Calculated properties

We ran PBEsol on rhombohedral CuLaO3 (+1.2% uniaxial strain along [11-20]) and found that its DOS within ~0.2 eV of EF is 0.266 states/eV per atom, its strain energy per atom is 0.349 meV/atom and its uniaxial stress σ (positive in tension) is 1.302 GPa. When Ta8Au in I4/mmm is calculated with PBEsol, the DOS within ~0.2 eV of EF is 0.786 states/eV per atom, the Hill-averaged shear modulus GH is 75.45 GPa, the E_Hill is 202.4 GPa, the elastic stiffness c11 is 290.1 GPa, the elastic stiffness c12 is 181.9 GPa and the elastic stiffness c13 is 171.0 GPa. We ran PBEsol on AgCs2I in P4/mmm and found that its bulk elastic modulus is 11 GPa. We ran HISS on Ga2AgLiS4 in I-42m (-1.2% biaxial strain in the (001) plane) and found that its calculated lowest direct bandgap is 3.272 eV, its strain energy per atom is 1.858 meV/atom and its ⟨σ∥⟩ (tension positive) is -1.239 GPa. We ran PBEsol on Sr2LuPO6 in Fm-3m and found that its electron effective mass is 0.58 m0. We ran MACE-MPA-0+D3(BJ) (machine-learned potential) on Ba2Sb2O5 in P2_1/c and found that its E_f is -2.3 eV atom⁻¹. When Al5P2As2Bi in R3m (-1.5% biaxial strain in the (0001) plane, other dimensions held) is calculated with r2SCAN, the lowest zone-center optical phonon frequency (negative if imaginary) is 36.54 cm⁻¹. When LaLi3As2 in P-3m1 is calculated with HSE06, the ρ_calc is 4.503 g/cm3, the ⟨dNN⟩ is 2.696 Å, the lattice constant a is 4.330 Å, the cell length c is 7.030 Å and the mean As-site bond distance (CN = 10) is 2.879 Å. In experiments on it, a = 4.357 Å (single crystal, single-crystal X-ray diffraction). When AlSc2N3 in P-3m1 (-1% biaxial strain in the (0001) plane) is calculated with evGW0@PBEsol, the calculated band gap is 1.6 eV. We ran TASK on BiSb3O6 in Pc and found that its electron effective mass is 0.55 m0. When CdCa3O4 in Pmmm is calculated with PBEsol, the Debye temperature from elastic constants is 543.3 K. When GaAlN2 in P3m1 (at 6 GPa) is calculated with PBEsol (remark: doubtful), the c-axis phonon thermal conductivity κph at T = 300 K is 135.3 W/m·K.